Calculated properties

crystal  symmetry  case  measured  theory  remark  mean atomic volume [Å3/atom]
CaRu2BGe2  P4/mmm  -  -  LAK  -  16.3
CdI2-type zirconium(IV) telluride  -  -  -  optPBE-vdW  -  31.8
LaNi7O12  Im-3  at 6 GPa  -  DFT-r2SCAN  -  9.1
intermetallic MgScIr4  F-43m  -  -  DFT-PBEsol  -  16.3
Hf3Ge3S2Se10  Cm  -  -  r²SCAN+D3(BJ)  -  24.8
MnPd2Sn  Fm-3m  -  volume 16.25 Å³/atom (diffraction)  MACE-MPA-0 (machine-learned potential)  -  16.5
C18H10Cl2O2S2  P-1  at p = 3 GPa  C18H10Cl2O2S2 (P-1) at ambient pressure: volume 11.20 Å³/atom (130 K, diffraction)  rVV10  -  9.7
MgCdZn4O6 (magnesium cadmium zinc oxide)  P3  (0001)-plane biaxial strain: -1.5%  -  DFT-PBEsol  -  12.3
intermetallic NbIr8  I4/mmm  -  -  DFT-PBEsol  -  14.3
intermetallic GdYIn2Al4  P4/mmm  -  -  DFT-HSE06  -  21.1
TaTiSn2Se8 (tantalum titanium tin selenide)  C2/m  -  -  PET-OMat-S (machine-learned potential)  -  26.5
C2H6N4Se2  P21/c  -  -  r²SCAN+D3(BJ)-ATM  -  11.4
Fe2CoPt2Ni  P4mm  -  -  DFT-HSE06  doubtful: the cell isn't fully relaxed  13.4
ordered BaCl1.5Br0.5  P-3m1  -  -  SevenNet-0 (machine-learned potential)  -  30.1
TiMo2Se2Te4  P-6m2  -  -  rev-vdW-DF2  -  24.9
alpha-cristobalite GeO2  P41212  -0.8% uniaxial strain along [110]  unstrained GeO2 (P42/mnm): volume 9.21 Å³/atom (diffraction)  DFT-PBEsol  -  14.8
intermetallic TiNiAl6  C2  -0.8% [100] uniaxial strain  -  MEAM (force field)  -  15.2
BeCu2PbTe4 (beryllium copper lead telluride)  I-4  -  -  DFT-PBEsol  -  27.1
Ba2RuHgN (barium ruthenium mercury nitride)  P4/mmm  -  -  HISS  -  25.7
ordered Cd0.4Hg0.4Zn0.2Se  I-4m2  -1% [001] uniaxial strain  -  N12  -  27.6
HfS (hafnium monosulfide)  P6_3/mmc  -  -  SevenNet-0 (machine-learned potential)  -  17.0
rhombohedral sodium azide  -  -  -  MACE-MPA-0 (machine-learned potential)  -  16.0
OsO3 (osmium(VI) oxide)  P6/mmm  -  -  DFT-r2SCAN  -  10.3
pyrochlore Lu2V2O7  Fd-3m  spin-unpolarized  -  r²SCAN-L  -  11.1
intermetallic Pd5Ni4  Immm  -2% [100] uniaxial strain  -  MEAM (force field)  -  13.2
WTiS2Se2  P-6m2  (0001)-plane biaxial strain: +1.2%  -  GFN1-xTB (tight binding)  doubtful: it relaxed to a cell whose proportions differ from the given one's by over 8%  18.1
15R-carborundum  -  -  SiC (P3m1): volume 10.34 Å³/atom (diffraction)  Tersoff (force field)  -  10.1
intermetallic Pt4Pd5  I4/mmm  -  -  EAM (force field)  -  15.1
Ca3WO6  Fm-3m  at 3 GPa  Ca3WO6 (P21/c) at ambient pressure: volume 12.91 Å³/atom (diffraction)  DFT-PBEsol  -  13.3
C11b molybdenum digermanide  -  (100)-plane biaxial strain: +2.4%  unstrained MoGe2 (Pnma): volume 15.65 Å³/atom (diffraction)  DFT-PBEsol  -  15.3
intermetallic Sr2IrPt3In4  P-4m2  at p = 3 GPa  -  r²SCAN+D3(BJ)+SOC  -  21.8
MgSiO3  P21/c  -  MgSiO3 (Pbca): volume 10.41 Å³/atom (diffraction)  DFT-HSE06  -  10.5